At the r2SCANh level, Sc17AlMo3O36 [P1] shows a magnetic moment per atom of 0.00 Bohr magnetons per atom. According to r2SCAN+rVV10, monoclinic AgRhTe$_{4}$ [P2/m] has a magnetic moment per atom of 0.00 Bohr magnetons per atom. At the optB86b-vdW level, rhombohedral Y$_{2}$PtSe [R$\bar{3}$m] shows a magnetic moment per atom of 0.00 Bohr magnetons per atom. According to r2SCAN, cubic Co$_{2}$PdS$_{4}$ [Fd$\bar{3}$m] has a magnetic moment per atom of 0.00 Bohr magnetons per atom. At the HSE06 level, monoclinic Rb$_{2}$SiS$_{3}$ [C2/m] shows a magnetic moment per atom of 0.00 Bohr magnetons per atom. At the r2SCAN+rVV10 level, Ruddlesden-Popper Ba2ZrO4 [I4/mmm] shows a magnetic moment per atom of 0.00 Bohr magnetons per atom. According to r2SCAN+rVV10, rhombohedral YFe [R$\bar{3}$m] has a magnetic moment per atom of 0.77 Bohr magnetons per atom. According to r2SCAN+rVV10, ε1-Cu$_{3}$Ge has a magnetic moment per atom of 0.00 Bohr magnetons per atom. At the r2SCAN+rVV10 level, orthorhombic ZnP [Pbca] shows a magnetic moment per atom of 0.00 Bohr magnetons per atom. According to r2SCAN+rVV10, SnHfTe₄ [Cmc2₁] has a magnetic moment per atom of 0.00 Bohr magnetons per atom. At the r2SCANh level, α-Al$_{4}$SiC$_{4}$ shows a magnetic moment per atom of 0.00 Bohr magnetons per atom. According to r2SCAN, monoclinic Mg$_{31}$RuC$_{48}$ [Cm] has a magnetic moment per atom of 0.00 Bohr magnetons per atom. In the lab, Co2HfAl (Fm-3m) shows a saturation moment per atom of 0.205 μB. At the r2SCAN level, cubic Co$_{2}$HfAl [Fm$\bar{3}$m] shows a magnetic moment per atom of 0.00 Bohr magnetons per atom. According to r2SCAN, cubic Y$_{4}$Rh$_{7}$As$_{6}$ [Im$\bar{3}$m] has a magnetic moment per atom of 0.00 Bohr magnetons per atom. According to r2SCAN, orthorhombic Y$_{4}$TlS$_{2}$ [Cmcm] has a magnetic moment per atom of 0.00 Bohr magnetons per atom. According to PBEsol, rhombohedral Sc$_{3}$S$_{2}$ [R$\bar{3}$m] has a magnetic moment per atom of 0.00 Bohr magnetons per atom.